Heusler AlCu2Hf (Fm-3m) was studied in LDA, where its atomic volume equals 14.0 Å³/atom.

orthorhombic B4HfTi (Pmmm) was studied in PBEsol, where its atomic volume equals 9.1 Å³/atom.

triclinic Ba4Ca4GaSn3 (P1) was studied in r2SCAN, where its atomic volume equals 38.9 Å³/atom.

Within HSE06, trigonal Ag2Bi2LaSr (P-3m1) is found to have an atomic volume of 29.5 Å³/atom.

cubic NaO6RbTa2 (Fm-3m) was studied in MACE-MPA-0+D3(BJ) (machine-learned potential), where its atomic volume equals 12.9 Å³/atom.

hexagonal B6Sc2W (P6/mmm) was studied in r²SCAN+rVV10, where its atomic volume equals 9.3 Å³/atom.

tetragonal AlCu2InTe4 (I-4) was studied in BEEF-vdW, where its atomic volume equals 30.4 Å³/atom.

Within PET-OMAD-S (machine-learned potential), Y2O2Se (P-3m1) is found to have an atomic volume of 16.8 Å³/atom.

Within r²SCAN+rVV10, Zr3TiZn2N2 (Pm) is found to have an atomic volume of 15.1 Å³/atom.

monoclinic HfPdSi2Ta (Cm) was studied in HISS, where its atomic volume equals 15.5 Å³/atom.

tetragonal BaO6Sb2 (P4/mmm) was studied in TM, where its atomic volume equals 14.1 Å³/atom. When BaO6Sb2 (P-31m) is measured, the volume is 15.59 Å³/atom (294 K, diffraction).

Hf4Ge4SeS3 (I4mm) was studied in HISS, where its atomic volume equals 17.5 Å³/atom.

PbSnSSe (R3m) was studied in r2SCAN, where its atomic volume equals 27.0 Å³/atom.

Within HSE06, tetragonal AuCuPtTi (I-4m2) is found to have an atomic volume of 14.8 Å³/atom.

Within SevenNet-l3i5+D3(BJ) (machine-learned potential), Cs2OsO2F4 (C2/m) is found to have an atomic volume of 19.1 Å³/atom.

Within r2SCAN, cubic AgCaCuY (F-43m) is found to have an atomic volume of 22.6 Å³/atom.